First-principles data

r²SCAN+rVV10 run on KNaFe₄As₄ in Cmmm, No. 65, spins alternating (001) planes finished: magnetic moment per atom = 0.1 μ_B/atom
PBEsol run on BAl2Sb3 in I-4m2 (remark: without LO-TO splitting) finished: highest phonon wavenumber at q = 0 (without LO–TO splitting) = 497 cm-1
PBE run on LiSbTi₂S₆ in R3, No. 146, +1.5% uniaxial strain along [0001] finished: theoretical electronic band gap = 0.6 eV
PET-MAD-S 1.6 (machine-learned potential) run on MgAgN in Pnma finished: atomic volume = 13 Å³ per atom
PBE+U run on Cs₃KV₂F₁₂ in P4̄m2, No. 115 finished: formation energy per atom = -3.2 eV atom⁻¹
r2SCAN run on TaWCr₂P₄ in Amm2, No. 38 finished: theoretical electronic band gap = 0.0 eV
r2SCAN run on Hf₂ZrSiO₈ in R3m, No. 160, on the lattice of Hf2ZrTiO8 finished: reciprocal of the direction-averaged inverse hole effective mass = 1.465 m₀
PBEsol run on Zn7S4Se3 in R3m, R3m order with 29% unlike pairs finished: theoretical lowest direct band-gap energy E_dir = 1.378 eV
PET-OMat-S (machine-learned potential) run on PbSi₅ in C2/m, No. 12, +2% biaxial strain in the (010) plane finished: atomic volume = 24 Å³ per atom
GFN1-xTB (tight binding) run on Ga₆PAs₅ in P3m1, No. 156 finished: atomic volume = 24 Å³ per atom
PET-MAD-S 1.6+D3(BJ) (machine-learned potential) run on BiTe in P-3m1, -1% biaxial strain in the (0001) plane finished: atomic volume = 35 Å³ per atom [measured: unstrained BiTe (P-3m1): volume = 33.94 Å³/atom (diffraction)]
PET-OMat-S (machine-learned potential) run on ReNb in Pm-3m, at 4 GPa finished: atomic volume = 16 Å³ per atom
PBEsol run on SnGeSSe, freestanding sheet, +1% biaxial strain in its plane (remark: doubtful) finished: ionization energy = 4.9 eV
PBE run on Ta2Nb2CN3 in P-6m2, +1.6% biaxial strain in the (0001) plane, other dimensions held finished: average distance from each atom to its closest neighbor = 2.230 Å, minimum distance from Ta to its nearest neighbors = 2.203 Å, distance from Ta to its farthest first-shell neighbor = 2.299 Å
r2SCAN run on Ge₂VO₄ in P4₂/mbc, No. 135 finished: maximum local spin moment = 1.060 μ_B
PBE run on HfTi₇N₈ in P2/m, No. 10, -1.5% biaxial strain in the (100) plane finished: N(E) within ~0.4 eV of EF = 0.384 states/eV per atom
SevenNet-0 (machine-learned potential) run on MoSnTe₄ in P3m1, No. 156 (remark: doubtful: it includes the strain energy of another functional's geometry) finished: formation energy per atom = -0.2 eV atom⁻¹
PBE+D3(BJ) run on Mo₃ReS₈ in P6̄m2, No. 187, at 1.5 GPa finished: atomic volume = 17 Å³ per atom
PBE run on zinc blende CdS in F4̄3m, No. 216, -0.75% uniaxial strain along [111] finished: E_strain = 0.348 meV per atom, axial stress under uniaxial loading (tensile positive) = -0.503 GPa
PBE run on Ge3Si3N8 in Pm, -1.2% biaxial strain in the (100) plane (remark: doubtful) finished: reciprocal of the direction-averaged inverse hole effective mass = 1.383 m₀, E_strain = 4.741 meV per atom
GW (G0W0 from LDA) run on t-ZrO₂, +1.12% shear strain between [110] and [001] finished: theoretical electronic band gap = 5.8 eV [measured: unstrained ZrO2 (tetragonal, P42/nmc): band gap = 5.8 eV]
PBE+U run on KFeNiF5 in Imma finished: formation energy per atom = -2.5 eV atom⁻¹
GW (G0W0 from PBE) run on SnGeO₄ in Cmmm, No. 65 finished: theoretical lowest direct band-gap energy E_dir = 2.641 eV
HSE06@PBE run on MoSSe in P6₃mc, No. 186 finished: theoretical electronic band gap = 1.1 eV [measured: MoSSe (P3m1): optical gap = 1.68 eV (film, 1 layer, photoluminescence)]